Relaxed structures from a DFT study of interstitial Mn in GeSe2 (I-42d)

They can include metastable forms and reference structures, such as a clean host or a free molecule. Learned potentials proposed many of the starting structures, and made any amorphous part.

A periodic cell (Ge16MnSe32, charge -3, atomic moments summing to 3.7 μB), relaxed in r2SCAN+rVV10 with forces of up to 0.12 eV/Å left:
49
Lattice="-11.5864 0 0 0 -11.5864 0 -5.7932 -5.7932 9.6418" pbc="T T T"
Ge -5.964 -0.267 0.26
Se -7.049 -7.204 0.882
Se -1.426 -1.564 1.078
Se -4.438 -10.26 1.232
Se -10.272 -10.1 1.216
Se -1.418 -7.173 1.224
Se -10.08 -4.374 1.154
Se -4.483 -4.285 1.425
Se -7.388 -1.635 1.467
Ge -5.764 -8.591 2.277
Ge -11.501 -2.89 2.378
Ge -11.656 -8.662 2.503
Ge -5.998 -3.039 3.046
Se -7.304 -9.943 3.433
Se -4.271 -7.129 3.38
Se -10.129 -7.143 3.503
Se -12.999 -4.361 3.503
Se -10.225 -13.129 3.726
Se -13.149 -10.141 3.681
Se -7.777 -4.557 3.686
Se -3.609 -12.673 3.904
Ge -8.709 -8.569 4.755
Ge -3.068 -8.625 4.788
Ge -14.102 -14.444 4.966
Ge -8.913 -14.66 5.289
Se -6.888 -12.728 5.581
Se -10.002 -10.195 5.888
Se -13.103 -7.213 5.945
Mn -4.616 -11.949 6.021
Se -4.191 -4.282 5.958
Se -4.702 -9.538 6.147
Se -10.568 -4.812 6.075
Se -7.379 -7.27 6.201
Se -12.549 -13.551 6.525
Ge -13.993 -11.754 7.035
Ge -8.356 -11.541 6.996
Ge -8.978 -5.901 7.35
Ge -14.509 -5.819 7.26
Se -9.793 -13.011 8.163
Se -12.841 -10.162 8.319
Se -7.427 -15.939 8.394
Se -15.903 -13.017 8.365
Se -16.079 -7.179 8.395
Se -7.215 -10.088 8.47
Se -13.123 -16.128 8.687
Se -10.173 -7.411 8.738
Ge -11.258 -11.503 9.536
Ge -5.907 -17.305 9.609
Ge -17.329 -11.581 9.598

A periodic cell (Ge16MnSe32, atomic moments summing to 4.5 μB), relaxed in r2SCAN+rVV10 with forces of up to 0.13 eV/Å left:
49
Lattice="-11.5864 0 0 0 -11.5864 0 -5.7932 -5.7932 9.6418" pbc="T T T"
Ge -5.85 -0.011 0.004
Ge -5.877 -5.884 0.101
Ge -11.466 -11.458 0.446
Se -9.742 -9.646 1.08
Se -7.463 -7.477 1.064
Se -4.414 -10.187 1.215
Se -1.346 -7.187 1.229
Se -10.221 -4.264 1.219
Se -7.219 -1.517 1.196
Se -4.286 -4.372 1.329
Se -1.754 -1.617 1.351
Ge -5.929 -8.747 2.373
Ge -11.337 -8.556 2.383
Ge -11.778 -2.988 2.486
Ge -5.752 -2.853 2.484
Se -12.883 -10.092 3.387
Se -4.371 -7.292 3.435
Se -10.22 -13.062 3.507
Se -7.247 -4.374 3.519
Se -4.401 -13.045 3.812
Se -7.234 -10.153 3.766
Se -10.133 -7.123 3.838
Se -13.032 -4.452 3.853
Ge -2.833 -8.708 4.604
Ge -8.725 -2.908 4.693
Ge -8.658 -8.635 4.898
Ge -14.513 -14.538 4.951
Se -7.289 -13.025 5.863
Se -4.239 -10.14 5.855
Se -13.13 -7.24 5.915
Se -10.074 -4.334 6.012
Se -13.012 -13.063 6.056
Se -10.159 -10.066 6.095
Se -7.163 -7.261 6.144
Se -4.415 -4.33 6.159
Ge -8.784 -11.692 7.13
Ge -14.407 -11.51 7.174
Ge -8.522 -5.649 7.242
Ge -14.61 -5.911 7.265
Se -7.089 -10.26 8.129
Se -10.254 -7.13 8.164
Se -13.023 -16.042 8.307
Se -15.909 -12.949 8.316
Se -10.081 -13.049 8.524
Se -13.005 -10.126 8.472
Se -7.205 -15.904 8.597
Se -15.953 -7.218 8.634
Mn -8.744 -8.79 9.359
Ge -17.308 -11.585 9.636

A periodic cell (Ge32MnSe64, charge +1, atomic moments summing to 3.8 μB), relaxed in r2SCAN+rVV10:
97
Lattice="0 -11.5864 -9.6418 -11.5864 0 -9.6418 11.5864 0 -9.6418" pbc="T T T"
Ge 0.021 -11.574 -28.893
Se -1.41 -10.132 -25.295
Ge -2.896 -8.716 -24.114
Ge 2.899 -8.691 -24.08
Se -4.326 -10.122 -22.86
Se 1.454 -10.123 -22.861
Se -1.46 -7.235 -22.945
Ge -2.897 -11.573 -21.643
Se -1.319 -4.4 -20.684
Se -7.265 -10.158 -20.476
Se 4.365 -10.15 -20.49
Se -1.44 -10.132 -20.454
Se 1.433 -7.229 -20.492
Se -4.305 -7.24 -20.447
Ge -5.804 -11.582 -19.268
Ge 0.007 -11.579 -19.26
Ge -5.809 -5.807 -19.252
Ge 5.791 -5.801 -19.259
Ge 5.767 -11.562 -19.227
Ge 0.032 -5.818 -19.229
Se 7.253 -10.156 -18.053
Se -10.102 -10.093 -18.087
Se -4.365 -10.133 -18.068
Se 1.44 -10.109 -18.074
Se -7.273 -7.284 -18.083
Se 4.357 -7.268 -18.07
Se 1.42 -4.284 -18.085
Se -1.455 -7.22 -18.048
Se -4.263 -4.361 -17.911
Se -1.528 -1.433 -17.911
Ge -11.558 -8.68 -16.863
Ge -5.817 -8.701 -16.864
Ge 0.011 -8.672 -16.854
Ge 5.787 -8.709 -16.854
Ge 5.783 -2.899 -16.882
Ge -0.034 -2.954 -16.775
Ge -5.755 -2.838 -16.777
Se -1.465 -10.111 -15.694
Se 7.261 -7.27 -15.689
Se -4.382 -7.249 -15.651
Se -7.206 -4.332 -15.659
Se 4.33 -4.326 -15.669
Se 1.415 -1.461 -15.653
Se -7.236 -10.137 -15.626
Se 4.344 -10.142 -15.647
Se -10.14 -7.243 -15.624
Se 1.453 -7.24 -15.643
Se -1.455 -4.37 -15.537
Se -4.337 -1.423 -15.535
Ge -2.891 -8.665 -14.474
Ge -8.66 -2.888 -14.452
Ge 2.875 -2.905 -14.452
Ge 2.9 -8.691 -14.447
Ge -2.895 -2.897 -14.349
Se -4.327 -10.143 -13.301
Se 1.452 -10.134 -13.251
Se 4.345 -7.243 -13.254
Se -10.097 -4.366 -13.288
Se 4.311 -1.425 -13.29
Se -7.243 -7.255 -13.224
Se -1.463 -7.255 -13.221
Se -4.347 -4.35 -13.179
Se 1.445 -4.337 -13.228
Se 7.233 -4.314 -13.25
Se -7.234 -1.452 -13.229
Se -1.444 -1.441 -13.182
Ge -2.835 -11.538 -12.119
Ge 2.913 -5.785 -12.051
Ge 8.636 -5.842 -12.117
Ge -8.674 -5.792 -12.037
Ge -2.893 -5.808 -12.002
Ge 2.887 -0.002 -12.037
Se 7.117 -1.39 -11.044
Se -1.486 -10.138 -10.802
Se -4.353 -7.249 -10.816
Se 1.473 -7.222 -10.839
Se -7.262 -4.356 -10.796
Se -1.446 -4.361 -10.814
Se 4.355 -4.344 -10.845
Se -10.145 -1.451 -10.846
Se -4.346 -1.435 -10.817
Se 1.471 -1.437 -10.801
Mn 8.69 -2.896 -9.742
Ge 0.017 -5.798 -9.626
Se -1.423 -7.244 -8.422
Se -4.353 -4.348 -8.426
Se 1.459 -4.35 -8.427
Se 4.375 -1.505 -8.438
Se -7.248 -1.44 -8.424
Se -1.436 -1.442 -8.422
Ge 0.014 -2.895 -7.24
Se -1.441 -4.335 -6.04
Se -4.35 -1.461 -6.035
Se 1.467 -1.47 -6.024
Ge -2.894 -2.898 -4.851
Se -1.435 -1.478 -3.614
Ge 2.883 -0.008 -2.408

A periodic cell (Ge32MnSe64, charge -1, atomic moments summing to 3.8 μB), relaxed in r2SCAN+rVV10:
97
Lattice="0 -11.5864 -9.6418 -11.5864 0 -9.6418 11.5864 0 -9.6418" pbc="T T T"
Ge -0.06 -8.764 -26.428
Se -1.481 -10.193 -25.183
Ge -2.926 -8.709 -24.035
Se 1.482 -10.118 -22.884
Se -1.456 -7.264 -22.873
Se -4.384 -10.11 -22.798
Ge 2.941 -11.56 -21.713
Ge -2.868 -5.772 -21.692
Ge -2.932 -11.576 -21.633
Se -1.446 -10.115 -20.496
Se 1.448 -7.21 -20.468
Se -1.419 -4.32 -20.501
Se -7.305 -10.159 -20.425
Se 4.356 -10.171 -20.439
Se -4.305 -7.132 -20.406
Ge 11.556 -11.58 -19.264
Ge 0.003 -5.758 -19.269
Ge 5.788 -5.823 -19.262
Ge -0.091 -11.538 -19.187
Se -7.262 -7.079 -18.213
Se 7.269 -10.161 -18.122
Se -4.417 -10.1 -18.096
Se 1.424 -10.114 -18.06
Se 4.366 -7.284 -18.059
Se -1.431 -7.214 -18.066
Se -1.47 -1.458 -18.071
Se -10.19 -10.216 -17.955
Se 1.432 -4.329 -18.035
Se -4.243 -4.371 -17.813
Ge -5.873 -8.591 -16.985
Ge 5.808 -8.756 -16.877
Ge 0.002 -8.65 -16.84
Ge -5.749 -2.879 -16.789
Ge -0.006 -2.868 -16.838
Ge 5.77 -2.938 -16.829
Se 4.312 -10.195 -15.752
Se -7.285 -10.054 -15.757
Se -1.48 -10.112 -15.701
Se -4.404 -7.238 -15.721
Se -10.218 -7.269 -15.613
Se 1.468 -7.267 -15.605
Se 7.224 -7.303 -15.649
Se 4.342 -4.377 -15.592
Se -7.264 -4.293 -15.64
Se -1.407 -4.308 -15.585
Se 1.478 -1.475 -15.633
Se -4.353 -1.423 -15.545
Ge -8.691 -8.655 -14.465
Ge -2.998 -8.718 -14.523
Ge 2.953 -8.735 -14.452
Ge 2.854 -2.968 -14.382
Ge -2.897 -2.895 -14.393
Se 1.487 -10.247 -13.353
Se -1.564 -7.248 -13.365
Se -4.372 -10.173 -13.266
Se 7.328 -4.357 -13.342
Se -10.122 -4.34 -13.258
Se 4.333 -1.435 -13.297
Se 4.333 -7.334 -13.201
Se -7.249 -7.234 -13.243
Se -4.363 -4.328 -13.209
Se -7.224 -1.498 -13.144
Se -1.481 -1.473 -13.142
Se 1.55 -4.383 -13.027
Ge -2.936 -5.826 -12.056
Ge -8.691 -5.778 -12.042
Ge -8.7 -0.031 -12.023
Ge 8.688 -0.011 -12.044
Ge 2.896 -6.258 -11.557
Se 0.993 -7.766 -11.201
Se 4.98 -3.963 -11.035
Se -1.429 -10.13 -10.881
Se -4.383 -7.267 -10.854
Se 7.211 -1.501 -10.917
Se 1.364 -1.349 -10.91
Se -1.429 -4.539 -10.773
Se -7.239 -4.366 -10.812
Se -10.169 -1.445 -10.812
Se -4.367 -1.435 -10.785
Mn 2.541 -3.741 -10.717
Ge -0.005 -6.193 -9.778
Ge 5.889 -5.57 -9.619
Ge 5.828 -0.055 -9.643
Ge -5.844 -0.013 -9.599
Se 1.598 -4.797 -8.679
Se -4.369 -4.372 -8.409
Se -7.257 -1.478 -8.383
Se -1.483 -1.414 -8.398
Se -1.494 -7.29 -8.296
Se 4.392 -1.403 -8.325
Ge 0.145 -2.917 -7.349
Se -1.395 -4.318 -6.095
Se -4.345 -1.489 -6.032
Se 1.467 -1.386 -5.947
Ge -2.81 -2.908 -4.884
Ge 2.89 -2.838 -4.791
Se -1.442 -1.404 -3.661

A periodic cell (Ge32MnSe64, charge -3, atomic moments summing to 3.8 μB), relaxed in r2SCAN+rVV10:
97
Lattice="0 -11.5864 -9.6418 -11.5864 0 -9.6418 11.5864 0 -9.6418" pbc="T T T"
Ge 0.026 -8.781 -26.476
Se -1.443 -10.183 -25.253
Ge 2.911 -8.866 -24.004
Se -1.38 -7.193 -23.058
Se -4.366 -10.083 -22.933
Se 1.368 -10.14 -22.713
Ge -2.945 -11.531 -21.704
Ge 2.852 -5.796 -21.73
Se -1.497 -10.008 -20.631
Se -4.228 -7.083 -20.556
Se -1.357 -4.297 -20.558
Se -7.272 -10.208 -20.512
Se 1.428 -7.209 -20.459
Se 4.291 -10.242 -20.416
Ge -0.027 -5.767 -19.268
Ge 5.736 -5.779 -19.256
Ge -5.773 -11.552 -19.229
Ge -0.256 -11.417 -19.178
Se -7.288 -7.254 -18.912
Se 7.242 -10.137 -18.145
Se 1.33 -10 -18.092
Se 4.326 -7.262 -18.064
Se -1.448 -1.456 -18.133
Se -10.119 -10.239 -18.016
Se -1.495 -7.165 -18.036
Se 1.409 -4.35 -18.027
Se -4.424 -10.141 -17.946
Se -4.306 -4.492 -17.899
Ge 5.778 -8.737 -16.896
Ge -6.037 -8.62 -16.902
Ge -0.019 -2.858 -16.86
Ge -0.041 -8.583 -16.792
Ge -5.744 -2.954 -16.838
Ge 5.742 -2.883 -16.819
Se 4.271 -10.149 -15.755
Se 1.48 -1.418 -15.751
Se -10.025 -7.405 -15.663
Se 7.222 -7.276 -15.71
Se -7.236 -4.383 -15.685
Se -1.461 -10.02 -15.556
Se -4.412 -7.275 -15.637
Se -1.461 -4.301 -15.65
Se 4.311 -4.303 -15.57
Se -4.342 -1.468 -15.623
Se -7.187 -10.278 -15.464
Se 1.431 -7.211 -15.543
Ge 8.703 -8.674 -14.487
Ge 2.921 -8.698 -14.425
Ge -2.975 -8.61 -14.404
Ge -2.879 -2.87 -14.403
Ge 2.749 -2.917 -14.398
Se 1.512 -10.295 -13.369
Se -10.166 -4.397 -13.354
Se 7.42 -4.3 -13.423
Se -7.257 -1.612 -13.276
Se -4.323 -10.141 -13.185
Se -7.289 -7.304 -13.204
Se 4.303 -7.281 -13.198
Se -1.531 -7.148 -13.228
Se -4.352 -4.267 -13.184
Se 1.369 -4.29 -13.168
Se -1.46 -1.43 -13.18
Se 4.187 -1.426 -13.219
Ge 8.81 -5.732 -12.166
Ge -8.642 -0.109 -12.099
Ge -2.926 -5.727 -11.979
Ge 2.76 -0.082 -11.905
Ge 3.03 -6.434 -11.283
Se 1.006 -7.741 -11.182
Se 4.931 -3.896 -11.187
Mn 2.466 -3.982 -10.965
Se -1.393 -10.153 -10.869
Se -7.292 -4.361 -10.856
Se -10.142 -1.498 -10.881
Se 7.241 -1.498 -10.925
Se -4.399 -1.393 -10.895
Se -4.388 -7.194 -10.823
Se -1.42 -4.454 -10.676
Se 1.355 -1.478 -10.56
Ge 0.047 -6.135 -9.751
Ge 5.849 -5.554 -9.845
Ge -11.548 -0.027 -9.67
Ge 5.823 -0.075 -9.648
Se 1.741 -4.873 -8.748
Se -7.24 -1.465 -8.461
Se -4.413 -4.335 -8.406
Se -1.43 -7.298 -8.296
Se 4.41 -1.436 -8.322
Se -1.752 -0.954 -8.212
Ge 0.001 -2.748 -7.828
Se -1.346 -4.199 -6.314
Se 1.457 -1.486 -6.163
Se -4.373 -1.44 -6.005
Ge -2.734 -2.875 -5.008
Ge 2.817 -2.912 -4.954
Se -1.396 -1.383 -3.715
Ge -2.853 -0.025 -2.414

A periodic cell (Ge32MnSe64, charge -2, atomic moments summing to 4.5 μB), relaxed in r2SCAN+rVV10:
97
Lattice="0 -11.5864 -9.6418 -11.5864 0 -9.6418 11.5864 0 -9.6418" pbc="T T T"
Ge -0.035 -8.693 -26.475
Se -1.505 -10.022 -25.192
Ge 2.883 -8.725 -24.097
Ge -2.869 -8.539 -23.933
Se -4.314 -10.162 -22.922
Se 1.474 -10.153 -22.834
Se -1.525 -7.164 -22.643
Ge -2.938 -5.813 -21.083
Se -4.778 -7.564 -20.655
Se 1.523 -7.223 -20.565
Se -1.46 -10.191 -20.49
Se -7.188 -10.134 -20.51
Se 4.315 -10.111 -20.402
Se -0.803 -3.991 -20.306
Ge -5.941 -6.059 -19.372
Ge 5.832 -11.524 -19.253
Ge 11.354 -11.528 -19.277
Ge 5.812 -5.802 -19.268
Ge 0.38 -5.684 -19.159
Se -1.326 -7.153 -18.261
Se -4.413 -4.475 -18.179
Mn -2.001 -3.251 -18.229
Se 1.4 -10.156 -18.082
Se -10.255 -10.126 -18.128
Se 4.379 -7.252 -18.059
Se -4.379 -10.202 -18.005
Se 7.251 -10.104 -17.985
Se -7.359 -7.242 -17.897
Se -1.865 -0.809 -17.877
Se 1.928 -4.798 -17.635
Ge 0.498 -2.862 -17.316
Ge -5.858 -8.749 -16.86
Ge -0.063 -8.673 -16.944
Ge 5.804 -8.659 -16.793
Se -1.4 -4.238 -15.896
Se -7.297 -10.199 -15.658
Se 4.343 -10.16 -15.67
Se -1.511 -10.114 -15.744
Se -4.376 -7.262 -15.749
Se -7.256 -4.33 -15.715
Se -4.368 -1.514 -15.697
Se 1.397 -7.361 -15.625
Se -10.168 -7.269 -15.617
Se 1.584 -1.459 -15.645
Se 7.171 -7.196 -15.528
Se 4.472 -4.315 -15.528
Ge -2.834 -2.948 -14.558
Ge -2.929 -8.663 -14.52
Ge 2.821 -8.819 -14.437
Ge 2.952 -2.871 -14.405
Ge 8.637 -2.987 -14.336
Se -4.374 -10.108 -13.33
Se -7.193 -7.281 -13.337
Se 4.218 -7.295 -13.291
Se -1.488 -7.189 -13.345
Se -10.059 -4.409 -13.33
Se -4.325 -4.31 -13.282
Se 1.433 -4.34 -13.301
Se -1.442 -1.465 -13.322
Se 1.418 -10.238 -13.187
Se -7.303 -1.453 -13.172
Se 7.294 -4.376 -13.065
Se 4.395 -1.52 -13.076
Ge -2.907 -11.523 -12.115
Ge -8.594 -5.822 -12.104
Ge -2.924 -5.791 -12.085
Ge 2.79 -5.84 -12.076
Ge -2.888 -0.038 -12.086
Ge 2.935 -0.008 -11.999
Ge -8.763 -0.056 -11.869
Se -1.414 -10.036 -11.072
Se 1.354 -7.278 -10.855
Se -7.156 -4.369 -10.913
Se -1.468 -4.37 -10.867
Se -4.337 -1.458 -10.859
Se 7.194 -1.362 -10.929
Se -4.329 -7.242 -10.843
Se 4.237 -4.468 -10.803
Se 1.458 -1.455 -10.828
Se -10.316 -1.505 -10.717
Ge -0.056 -5.819 -9.631
Ge -5.784 -0.015 -9.648
Ge -0.018 -0.041 -9.636
Se -7.22 -1.492 -8.465
Se 4.394 -1.467 -8.492
Se -1.484 -7.232 -8.383
Se -4.342 -4.351 -8.425
Se 1.388 -4.362 -8.44
Se -1.458 -1.476 -8.412
Ge 5.805 -2.947 -7.299
Ge -5.762 -2.887 -7.201
Ge -0.041 -2.937 -7.186
Se -4.265 -1.494 -6.029
Se 1.444 -1.472 -6.046
Se -1.437 -4.369 -5.929
Ge 2.916 -2.875 -4.826
Se -1.488 -1.419 -3.651

A periodic cell (Ge32MnSe64, atomic moments summing to 4.5 μB), relaxed in r2SCAN+rVV10:
97
Lattice="0 -11.5864 -9.6418 -11.5864 0 -9.6418 11.5864 0 -9.6418" pbc="T T T"
Ge -0.012 -8.674 -26.424
Se -1.542 -10.16 -25.368
Ge -2.937 -8.757 -24.066
Ge 2.563 -8.744 -23.536
Se 1.042 -10.634 -23.108
Se -1.494 -7.318 -22.861
Se -4.362 -10.194 -22.841
Ge -8.628 -11.575 -21.661
Ge -2.917 -5.868 -21.643
Se 1.634 -7.258 -20.699
Se 4.097 -10.137 -20.611
Se -1.383 -4.449 -20.53
Se -7.211 -10.156 -20.404
Se -1.517 -10.223 -20.377
Se -4.369 -7.282 -20.411
Ge 5.73 -11.489 -19.386
Ge 0.133 -5.896 -19.42
Ge -11.518 -11.584 -19.224
Ge -5.835 -5.837 -19.228
Se 7.185 -10.07 -18.189
Se -1.324 -7.312 -18.196
Se 1.474 -4.414 -18.154
Se 1.454 -10.23 -18.079
Se 4.363 -7.222 -18.075
Se -4.375 -4.311 -18.142
Se -1.411 -1.486 -18.125
Se -10.134 -10.129 -17.975
Se -4.354 -10.124 -18.017
Se -7.257 -7.245 -17.945
Ge -0.022 -3.022 -16.957
Ge 0.085 -8.708 -16.907
Ge 5.771 -8.681 -16.866
Ge -5.825 -8.733 -16.761
Ge 5.8 -2.917 -16.78
Se -7.255 -4.196 -15.811
Se 1.417 -1.589 -15.752
Se -1.376 -10.103 -15.667
Se 4.349 -10.145 -15.671
Se 1.489 -7.261 -15.673
Se -4.284 -7.23 -15.72
Se -1.502 -4.386 -15.717
Se -4.293 -1.413 -15.714
Se 7.216 -7.288 -15.613
Se 4.357 -4.398 -15.624
Se -10.181 -7.327 -15.493
Se -7.197 -10.04 -15.344
Ge -2.783 -8.599 -14.519
Ge 2.84 -2.992 -14.477
Ge -2.884 -2.894 -14.479
Ge 2.917 -8.704 -14.446
Ge 8.698 -2.939 -14.364
Se -6.86 -6.588 -13.5
Se -4.166 -10.211 -13.403
Se -4.371 -4.353 -13.33
Se 1.401 -4.42 -13.256
Se -7.178 -1.388 -13.269
Se -1.433 -1.436 -13.289
Se 1.493 -10.148 -13.225
Se 4.325 -7.258 -13.21
Se -1.424 -7.201 -13.203
Se 7.245 -4.37 -13.16
Se -9.993 -4.27 -13.201
Se 4.199 -1.528 -13.203
Mn -6.466 -8.984 -13.039
Ge -8.442 -5.669 -12.055
Ge -2.923 -5.744 -12.062
Ge 2.59 -0.153 -12.124
Ge 2.849 -5.833 -12.017
Ge -2.903 -0.064 -12.021
Ge 8.783 -0.016 -11.972
Se 7.146 -1.371 -10.941
Se -1.414 -10.133 -10.767
Se -4.295 -7.189 -10.769
Se 1.406 -7.249 -10.786
Se 4.302 -4.407 -10.805
Se -1.467 -4.332 -10.833
Se -4.361 -1.493 -10.813
Se -10.101 -1.421 -10.837
Se 1.414 -1.577 -10.66
Se -7.239 -4.228 -10.6
Ge -0.056 -5.801 -9.598
Ge -5.756 -5.737 -9.568
Ge -0.064 -0.086 -9.562
Ge -5.756 -0.023 -9.57
Se 4.342 -1.361 -8.52
Se -1.468 -7.278 -8.411
Se 1.4 -4.403 -8.355
Se -4.308 -4.358 -8.303
Se -1.488 -1.497 -8.3
Se -7.201 -1.415 -8.311
Ge 5.828 -2.787 -7.319
Ge -0.006 -2.932 -7.134
Se 1.425 -1.426 -5.998
Se -1.405 -4.376 -5.878
Se -4.361 -1.496 -5.89
Ge 2.946 -2.812 -4.826
Se -1.418 -1.477 -3.549

A periodic cell (Ge32MnSe64, charge +2, atomic moments summing to 4.5 μB), relaxed in r2SCAN+rVV10:
97
Lattice="0 -11.5864 -9.6418 -11.5864 0 -9.6418 11.5864 0 -9.6418" pbc="T T T"
Se -1.419 -10.122 -25.292
Se -4.338 -10.134 -22.889
Se 1.451 -10.116 -22.887
Se -1.457 -7.239 -22.939
Ge -2.898 -11.579 -21.678
Ge 2.881 -11.58 -21.694
Se -1.337 -4.405 -20.645
Se -7.258 -10.146 -20.488
Se -1.44 -10.14 -20.49
Se 4.359 -10.14 -20.503
Se -4.293 -7.246 -20.47
Se 1.433 -7.237 -20.504
Ge -5.799 -11.584 -19.293
Ge 0.001 -11.581 -19.28
Ge 5.793 -5.796 -19.28
Ge 5.744 -11.546 -19.222
Ge 0.051 -5.83 -19.221
Se -10.148 -10.156 -18.073
Se -4.357 -10.119 -18.105
Se 1.439 -10.125 -18.083
Se -7.235 -7.218 -18.072
Se 4.355 -7.25 -18.079
Se 1.453 -4.289 -18.104
Se 7.237 -10.159 -18.046
Se -1.443 -7.215 -18.045
Se -4.4 -4.449 -17.926
Se -1.398 -1.339 -17.923
Ge -5.798 -8.701 -16.88
Ge 0.013 -8.692 -16.86
Ge 5.779 -8.687 -16.857
Ge 0.031 -2.947 -16.782
Ge -5.827 -2.843 -16.782
Se -7.263 -10.13 -15.69
Se -1.473 -10.121 -15.702
Se 4.346 -10.134 -15.656
Se -4.379 -7.253 -15.651
Se 7.261 -7.256 -15.695
Se -10.126 -7.242 -15.687
Se 1.441 -7.242 -15.655
Se -1.489 -4.356 -15.661
Se 4.341 -4.334 -15.677
Se -4.311 -1.434 -15.656
Se -7.24 -4.337 -15.638
Se 1.442 -1.454 -15.634
Ge -8.692 -8.685 -14.469
Ge -2.886 -8.668 -14.48
Ge 2.895 -8.687 -14.466
Ge 8.678 -8.708 -14.476
Ge 2.912 -2.903 -14.451
Ge -2.898 -2.896 -14.407
Se -4.337 -10.134 -13.297
Se 1.449 -10.14 -13.276
Se -1.457 -7.24 -13.254
Se 4.34 -7.234 -13.278
Se -10.121 -4.376 -13.281
Se 7.231 -4.303 -13.265
Se -1.45 -1.434 -13.251
Se 4.328 -1.411 -13.286
Se -7.246 -7.256 -13.25
Se -4.346 -4.355 -13.247
Se 1.462 -4.319 -13.228
Se -7.258 -1.468 -13.229
Ge 2.895 -11.572 -12.069
Ge -2.847 -11.549 -12.149
Ge 2.894 -5.805 -12.07
Ge 8.64 -5.827 -12.146
Ge -8.674 -5.796 -12.05
Ge -2.898 -5.801 -12.037
Se 7.129 -1.385 -11.006
Se -4.359 -7.24 -10.852
Se 1.458 -7.232 -10.851
Se 4.367 -4.346 -10.885
Se -10.166 -1.444 -10.885
Se -1.505 -10.13 -10.826
Se -7.259 -4.353 -10.824
Se -1.45 -4.355 -10.847
Se -4.349 -1.437 -10.848
Se 1.462 -1.436 -10.831
Ge 0.03 -11.54 -9.708
Ge 0.004 -5.793 -9.652
Ge 5.76 -5.836 -9.71
Mn 8.689 -2.894 -9.65
Se -1.44 -7.254 -8.461
Se 4.34 -1.496 -8.461
Se 1.445 -4.352 -8.441
Se -4.356 -4.346 -8.439
Se -7.239 -1.436 -8.435
Se -1.437 -1.443 -8.438
Ge 0.001 -8.675 -7.238
Ge -5.801 -2.897 -7.247
Ge 0.007 -2.895 -7.248
Se -1.436 -4.343 -6.038
Se 1.45 -1.457 -6.033
Se -4.359 -1.448 -6.036
Ge -2.896 -2.895 -4.878
Ge 2.881 -2.887 -4.809
Se -1.436 -1.483 -3.627

A periodic cell (Ge16MnSe32, charge +1, atomic moments summing to 3.9 μB), relaxed in r2SCAN+rVV10 with forces of up to 0.15 eV/Å left:
49
Lattice="-11.5864 0 0 0 -11.5864 0 -5.7932 -5.7932 9.6418" pbc="T T T"
Ge -11.595 -11.497 0.027
Ge -5.875 -5.824 0.084
Se -10.19 -4.265 1.114
Se -7.227 -1.38 1.129
Se -10.126 -10.069 1.224
Se -4.347 -10.122 1.198
Se -1.427 -7.161 1.222
Se -4.422 -4.343 1.222
Se -1.472 -1.382 1.182
Se -7.3 -7.264 1.315
Ge -5.811 -8.723 2.437
Ge -11.544 -8.6 2.424
Ge -11.648 -2.865 2.37
Ge -5.817 -2.812 2.376
Se -10.184 -13.021 3.544
Se -13.054 -10.039 3.549
Se -7.296 -4.253 3.518
Se -4.361 -12.986 3.592
Se -4.389 -7.21 3.606
Se -13.065 -4.306 3.603
Se -10.096 -7.255 3.73
Se -7.18 -10.14 3.804
Ge -8.747 -14.447 4.765
Ge -2.923 -14.439 4.796
Ge -14.43 -8.565 4.772
Ge -8.855 -8.791 5.06
Se -7.137 -6.764 5.8
Se -4.203 -10.201 5.888
Se -13.054 -12.997 6.012
Se -10.464 -10.341 5.97
Se -10.137 -4.294 6.029
Se -4.358 -4.298 6.004
Se -7.375 -13.002 6.056
Se -13.031 -7.194 6.064
Mn -6.557 -9.153 6.235
Ge -8.968 -11.675 7.207
Ge -14.502 -5.722 7.225
Ge -14.466 -11.634 7.309
Ge -8.625 -5.647 7.263
Se -13.009 -15.88 8.383
Se -16.063 -13.026 8.351
Se -7.479 -10.159 8.418
Se -10.072 -7.167 8.379
Se -13.115 -10.155 8.543
Se -15.922 -7.152 8.48
Se -7.262 -15.792 8.559
Se -10.223 -13.108 8.578
Ge -11.564 -17.335 9.581
Ge -5.816 -11.535 9.603

A periodic cell (Ge16MnSe32, charge +1, atomic moments summing to 3.8 μB), relaxed in r2SCAN+rVV10 with forces of up to 0.13 eV/Å left:
49
Lattice="-11.5864 0 0 0 -11.5864 0 -5.7932 -5.7932 9.6418" pbc="T T T"
Ge -5.83 -0.035 0.006
Ge -11.299 -5.801 0.184
Ge -2.688 -2.952 0.97
Se -7.341 -1.517 1.093
Se -4.389 -10.199 1.219
Se -9.944 -10.01 1.201
Se -7.375 -7.449 1.179
Se -1.267 -7.258 1.231
Se -4.712 -4.709 1.448
Se -9.819 -4.504 1.414
Se -0.996 -1.099 1.583
Ge -5.827 -8.751 2.437
Ge -5.964 -2.899 2.42
Ge -11.468 -8.705 2.484
Mn -11.231 -2.899 2.559
Se -13.189 -4.296 3.156
Se -4.279 -13.077 3.354
Se -12.969 -10.14 3.638
Se -4.349 -7.293 3.589
Se -9.874 -12.902 3.741
Se -7.208 -10.184 3.715
Se -10.064 -7.284 3.759
Se -7.197 -4.273 3.849
Ge -2.882 -2.949 4.657
Ge -14.452 -8.7 4.783
Ge -8.623 -8.732 4.939
Ge -8.596 -14.348 5.02
Se -13.017 -13.09 5.854
Se -4.3 -10.19 5.947
Se -13.015 -7.205 5.939
Se -4.309 -4.325 5.945
Se -7.163 -7.273 6.112
Se -10.073 -10.127 6.204
Se -10.035 -4.296 6.155
Se -7.126 -12.993 6.318
Ge -14.464 -11.674 7.11
Ge -14.439 -5.777 7.14
Ge -8.606 -5.805 7.289
Ge -8.634 -11.543 7.425
Se -13.003 -10.252 8.315
Se -13.007 -15.963 8.397
Se -15.892 -13.059 8.383
Se -10.138 -7.263 8.435
Se -15.891 -7.178 8.389
Se -7.202 -15.895 8.482
Se -10.029 -13.074 8.573
Se -7.084 -10.102 8.666
Ge -17.183 -17.218 9.619
Ge -11.775 -11.809 9.57
